According to GGA-PBE, Cu₃Zn₂ [R3̄m, #166] (+4.5% biaxial strain in the (0001) plane) has a volume per atom of 14 Å³ per atom.
At the PET-OMAD-S (machine-learned potential) level, SbTe4 [P4/mcc] shows a volume per atom of 31 Å³ per atom.
According to MACE-MPA-0 (machine-learned potential), MnFePtNi₅ [Imma, #74] has a volume per atom of 12 Å³ per atom.
At the revPBE level, InBP₂ [P3m1, #156] shows a volume per atom of 19 Å³ per atom.
At the GGA-PBEsol level, WN (tungsten mononitride) [F4̄3m, #216] shows a volume per atom of 12 Å³ per atom. When WN (P-6m2) is measured, the volume is 10.23 Å³/atom (diffraction).
At the GGA-PBEsol level, ordered Si₀.₀₆₂₅Ge₀.₉₃₇₅ [P3m1, #156] (-1% biaxial strain in the (0001) plane) shows a volume per atom of 22 Å³ per atom.
According to SevenNet-l3i5 (machine-learned potential), rocksalt tin(II) selenide [Fm3̄m, #225] (+1.6% biaxial strain in the (001) plane) has a volume per atom of 29 Å³ per atom. When unstrained SnSe (Fm-3m) is measured, the volume is 27.27 Å³/atom (diffraction).
At the PET-OMAD-S (machine-learned potential) level, ordered CsCdCl₁.₅Br₁.₅ [P6̄m2, #187] shows a volume per atom of 32 Å³ per atom.